First-principles data

Compound & Space group & System & Functional & Remark & Result & expt. \\
\hline
TiSi$_{4}$C$_{5}$ & R3m & (0001) biaxial strain, ε = +2% & GFN1-xTB (tight binding) & - & electron effective mass 1.66 mₑ & - \\
cubic perovskite lead metastannate & - & ε_[001] = -2%, uniaxial & CHGNet 0.3.0 (machine-learned potential) & - & V/N 13.9 Å3/atom & unstrained PbSnO3 (Fd-3m): volume = 15.39 Å³/atom (diffraction) \\
monoclinic LaTaO4 & P21/c & -0.75% uniaxial strain along [100] & PBEsol & - & calculated bandgap 3.43 eV & - \\
ordered Sn$_{0.5}$Si$_{0.5}$O$_{2}$ & Pmn2$_{1}$ & +1% (001) biaxial strain, out-of-plane dimension fixed & PBE & - & electron effective mass 0.26 mₑ & - \\
ordered W$_{0.5}$Mo$_{0.5}$SeTe & P$\bar{6}$m2 & ε_[11$\bar{2}$0] = +2%, uniaxial & LDA & - & elastic strain energy 3.821 meV/atom; uniaxial stress σ (positive in tension) 2.949 GPa & - \\
EuH$_{2}$ (europium(II) hydride) & Pnma & (001) biaxial strain, ε = -0.75% & SevenNet-l3i5+D3(BJ) (machine-learned potential) & - & elastic strain energy 0.381 meV/atom; mean in-plane normal stress in the tension-positive convention -0.631 GPa & - \\
ordered Hf$_{0.5}$Zr$_{0.5}$N & C2/m & - & PBE & - & density of states within about 0.2 eV of the Fermi energy 0.317 states/eV per atom & - \\
SrSc$_{2}$ZrO$_{6}$ & P2$_{1}$/c & - & MACE-MPA-0 (machine-learned potential) & - & E$_{f}$ -3.33 eV/atom & - \\
CuScTe2 & R-3m & - & PET-MAD-S 1.6 (machine-learned potential) & without LO-TO splitting & highest-frequency Γ mode without LO–TO splitting 212 cm-1 & - \\
Ni2AgSn & Fm-3m & on the lattice of Ni2PdSn & PBE & - & DOS at E$_{F}$ 0.547 states/eV per atom; avg. Fermi velocity v$_{F}$ 6.365 10⁵ m/s & - \\
rhombohedral MgSnSb2 & R3m, no. 160 & with the lattice vectors of MgSnBi2 & PBE & - & avg. Fermi velocity v$_{F}$ 3.211 10⁵ m/s & - \\
L10 AuCu & P4/mmm & +1% biaxial strain in the (001) plane, other dimensions held & r2SCAN & without LO-TO splitting & highest-frequency Γ mode without LO–TO splitting 181 cm-1 & - \\